Calculated properties

compound & symmetry & system & functional & volume [Å³ per atom] & measured \\
\hline
Ti$_3$Fe & #194 & - & HSE06 & 15.1 & - \\
MgCd2HgSe4 & P3m1 & - & r2SCAN & 28.4 & - \\
FeIr$_3$ & #221 & -1.6% uniaxial strain along [001] & PET-OMat-S (machine-learned potential) & 13.8 & - \\
A15 Mo$_3$Ge & - & at 4.5 GPa & r2SCAN & 14.8 & - \\
PdCu$_2$Si & #123 & - & PBEsol & 12.4 & - \\
HfFeCo4 & F-43m & - & PBEsol & 12.1 & - \\
GdCdGa & #194 & - & SevenNet-l3i5 (machine-learned potential) & 23.1 & - \\
NiO (nickel(II) oxide) & #166 & - & PBEsol & 8.7 & NiO (Fm-3m): volume = 9.11 Å³/atom (diffraction) \\